Computed values

intermetallic V5Ir (space group Cmmm, No. 65) by DFT (r2SCAN) -> a 4.299 Å, b-axis lattice constant 12.51 Å, cell parameter along the c axis 2.954 Å, ρ 9.340 g/cm^3, average nearest-neighbour interatomic distance 2.540 Å
KCuCl2 (space group I-42d), +0.75% biaxial strain in the (001) plane by DFT (r2SCAN) -> a 7.169 Å, cell parameter along the c axis 7.491 Å, ρ 2.994 g/cm^3, average nearest-neighbour interatomic distance 2.540 Å, shortest Cl–neighbor distance in the first coordination shell 2.336 Å, longest Cl bond length in the first coordination shell 2.336 Å
TeSe2 (space group R-3m, No. 166), +3% equibiaxial strain in (0001) by r²SCAN+D3(BJ) -> a 4.052 Å, cell parameter along the c axis 18.21 Å, ρ 5.493 g/cm^3, average nearest-neighbour interatomic distance 2.839 Å, shortest Te–neighbor distance in the first coordination shell 2.839 Å, longest Te bond length in the first coordination shell 2.839 Å
calcium thallium oxide (CaTl2O2) (space group R-3m, No. 166) by r²SCAN+D3(BJ) -> a 3.462 Å, cell parameter along the c axis 27.53 Å, ρ 8.385 g/cm^3, average nearest-neighbour interatomic distance 2.449 Å
Pb3S2Se (space group I4/mmm, No. 139), external pressure of 4 GPa by hybrid DFT (HSE06) -> a 4.181 Å, cell parameter along the c axis 17.72 Å, ρ 8.196 g/cm^3, average nearest-neighbour interatomic distance 2.920 Å, shortest Se–neighbor distance in the first coordination shell 2.957 Å, longest Se bond length in the first coordination shell 3.007 Å
beryllium zinc telluride (BeZnTe2) (space group R3m, No. 160), +1.5% equibiaxial strain in (0001) by DFT (r2SCAN) -> a 4.228 Å, cell parameter along the c axis 20.31 Å, ρ 5.221 g/cm^3, average nearest-neighbour interatomic distance 2.515 Å, shortest Te–neighbor distance in the first coordination shell 2.444 Å, longest Te bond length in the first coordination shell 2.637 Å
potassium sodium phosphide (KNa2P) (space group Fm-3m, No. 225) by DFT (PBEsol) -> a 7.170 Å, ρ 2.091 g/cm^3, average nearest-neighbour interatomic distance 3.105 Å
1T-SnSe2 (space group P-3m1), at 4 GPa by r²SCAN+D3(BJ) -> a 3.769 Å, cell parameter along the c axis 5.806 Å, ρ 6.433 g/cm^3, average nearest-neighbour interatomic distance 2.683 Å, shortest Se–neighbor distance in the first coordination shell 2.683 Å, longest Se bond length in the first coordination shell 2.683 Å [measured: SnSe2 (P-3m1) at ambient pressure: a = 3.811, c = 6.137 Å (powder X-ray diffraction); SnSe2 (trigonal, P-3m1) at ambient pressure: density = 6.01 g/cm³]